Simulation summary

TiN (titanium mononitride) by DFT-PBEsol → lattice parameter a 4.205 Å, crystallographic density Dx 5.529 g/cm^3, average nearest-neighbor distance ⟨dNN⟩ 2.102 Å, shortest Ti–neighbor distance in the first coordination shell 2.102 Å, maximum distance from Ti to its first-shell neighbors 2.102 Å; vs experiment: a = 4.235 Å (NaCl type), density = 5.4 g/cm³ (cubic, 293 K)
calcite-type ferric borate (R-3c) by DFT-PBEsol (remark: not the ground state) → density of states within about 0.2 eV of the Fermi energy 0.553 states/eV per atom, spin polarization near EF -22.32 %, largest on-site spin moment 3.736 Bohr magnetons; vs experiment: ordered moment = 4.7 μB (for Fe, 77 K)
L12 triiron aluminide by DFT-r2SCAN → net magnetization 1.8 μ_B/atom; vs experiment: Fe3Al (Fm-3m): saturation moment per atom = 1.3 μB
Nb2C (niobium subcarbide) (P-3m1) by DFT-PBEsol → crystallographic density Dx 7.961 g/cm^3, average nearest-neighbor distance ⟨dNN⟩ 2.177 Å, lattice parameter a 3.106 Å, c-axis lattice parameter 4.939 Å, mean bond length between the Nb site and its 3 nearest neighbours 2.177 Å; vs experiment: density = 7.85 g/cm³ (Mo2C type, x-ray), a = 3.128, c = 4.974 Å (Mo2C type, pseudohexagonal)
CuMn2InTe4 (I-42m) by DFT-PBE → cell volume per atom 31 Å³ per atom
LaYAl2O6 (I-42m), biaxially strained by -3% in the (001) plane by DFT-PBE → CBM effective mass 0.65 m0
AlW2 (Fmmm) by MACE-MPA-0 (machine-learned potential) → incompressibility 235 GPa
YSc2InN4 (I-4m2) by r2SCAN+D3(BJ) (remark: without LO-TO splitting) → top zone-centre optical mode 529 1/cm
Cd3SeTe2 (I-4m2) by DFT (LDA) → ΔHf -0.3 eV atom⁻¹
NbTa5IrPt (Pmm2), biaxially strained by -1% in the (100) plane by DFT-r2SCAN → maximum distance from Ta to its first-shell neighbors 3.164 Å, ε⊥ (normal to the (100) plane) 0.558 %
IrPdGe (P63/mmc), in the unit cell of IrNiGe by rSCAN → density of states within about 0.2 eV of the Fermi energy 0.436 states/eV per atom
GeSc2Se2Te2 (I-4m2), biaxially strained by +0.8% in the (001) plane by DFT-PBE → strain energy 1.212 meV per atom, mean in-plane stress σ∥ (positive = tensile) 1.090 GPa
MgPb3Zn2Te6 (P3m1), on the lattice of MgCd3Zn2Te6 by DFT (LDA) → calculated band gap Eg 0.0 eV
GeSe (germanium monoselenide), nanosheet, +2.25% in-plane biaxial strain by DFT-PBE → EA 4.7 eV
Sr2ScReO6 (Fm-3m), biaxially strained by +0.75% in the (001) plane by DFT-PBEsol → calculated band gap Eg 0.0 eV
nickeline (NiAs) (P63/mmc), started as P63/mmc by PBE+SOC (remark: doubtful) → average band velocity magnitude at EF 5.175 10⁵ m/s
spinel CdCr2S4 (Fd-3m) by PBEsol+U → net magnetization 0.9 μ_B/atom; vs experiment: net moment = 0.857 μB/atom (at 2 K, by SQUID magnetometry, on a single crystal)
rocksalt lanthanum monotelluride by DFT-r2SCAN → c44 9.72 GPa, ν (Hill average) 0.326
Rb2Te (dirubidium telluride) (P63/mmc), at p = 6 GPa by PET-MAD-S 1.6 (machine-learned potential) (remark: without LO-TO splitting) → top zone-centre optical mode 149 1/cm
ZnTe (zinc telluride), +3.6% equibiaxial strain in (001), other strain components zero by DFT (LDA) → calculated direct band gap 0.900 eV; vs experiment: unstrained ZnTe (zincblende, F-43m): band gap = 2.28 eV (300 K)
WMo (Cmmm), biaxially strained by +4.5% in the (010) plane by DFT (LDA) → density of states within about 0.2 eV of the Fermi energy 0.584 states/eV per atom, average band velocity magnitude at EF 7.645 10⁵ m/s, strain energy 89.03 meV per atom, mean in-plane stress σ∥ (positive = tensile) 19.01 GPa
SrCd2Sb2 (P-3m1) by PW91 (remark: doubtful) → density of states within about 0.2 eV of the Fermi energy 0.032 states/eV per atom
CdZnS2 (P-4m2) by DFT-PBEsol → cell volume per atom 22 Å³ per atom
monoclinic scandium(III) oxide, [001] axis strained uniaxially by +3% by MACE-MPA-0 (machine-learned potential) → strain energy 8.290 meV per atom, uniaxial stress (tension positive) 7.503 GPa
Fe8SiGe3 (P-6m2), at p = 2.5 GPa by DFT-PBEsol → lattice parameter a 4.016 Å, c-axis lattice parameter 9.731 Å, crystallographic density Dx 8.462 g/cm^3, average nearest-neighbor distance ⟨dNN⟩ 2.348 Å, mean radius of the first coordination shell around the iron site 2.553 Å
Sc2CS (R3m), in the unit cell of Ga2CS by DFT-PBEsol → calculated band gap Eg 0.5 eV
Al4AsSb3 (R3m), biaxially strained by +2% in the (0001) plane by DFT-PBEsol → cell volume per atom 28 Å³ per atom
Pb2TiSnO6 (I4mm), at p = 6 GPa by DFT-PBE → relative volume change -13.44 %
In2SeS, sheet by DFT-r2SCAN → calculated band gap Eg 2.1 eV
TiGeO4 (Pnc2) by DFT (LDA) → calculated band gap Eg 2.3 eV
Ti4Si3Ge (Cmmm) by PET-OMat-S (machine-learned potential) → E − E(Fmmm ordering) -6.055 meV per atom
FePtNi2 (Pmma), +2.4% uniaxial strain along [100], other dimensions held by DFT-PBEsol → net magnetization 1.2 μ_B/atom